Calculated properties

* SnPtS2Se2 (P3m1), -1.2% strain applied along the [1-100] axis: PBE+D3(BJ) calculated band gap Eg 0.16 eV
* TiSi6C7 (R3m), +0.75% strain applied along the [0001] axis: vdW-DF-C09 calculated band gap Eg 0.79 eV
* TaNbWC3 (P3m1): optB86b-vdW calculated band gap Eg 0.00 eV
* MgLa2O4 (I4/mmm), +1.6% equibiaxial strain in (001): LDA (VWN) calculated band gap Eg 2.43 eV
* ordered Ge0.5Si0.5O2 (P1), ordered P1 structure with 25% unlike-atom pairs: PBEsol+D3(BJ) calculated band gap Eg 3.84 eV
* Li2TaSbO6 (R3), at p = 12 GPa: HSE06@PBE calculated band gap Eg 5.14 eV
* Cu6TaVSe8 (P-4m2), -2% biaxial strain in the (001) plane: DFT (PBEsol) calculated band gap Eg 0.89 eV
* AlAg (C2/m), +1% equibiaxial strain in (100): PBE+D4 calculated band gap Eg 0.00 eV
* HfZr3Ru2N6 (P-3m1): DFT (PBEsol) calculated band gap Eg 0.00 eV
* GaAl2N3 (Cm), -3.6% axial strain along [100] at fixed cross-section: GLLB-SC calculated band gap Eg 5.17 eV; vs measured: GaAl2N3 (alloy, P63mc): band gap = 4.87 eV (film, optical transmittance and reflectance)
* 8H-ZnS, initial structure: P63mc, variant 1: PBE+D3(BJ) calculated band gap Eg 2.24 eV; vs measured: band gap = 3.83 eV (8H)
* ZrTiS4 (P21/m): B3LYP calculated band gap Eg 1.93 eV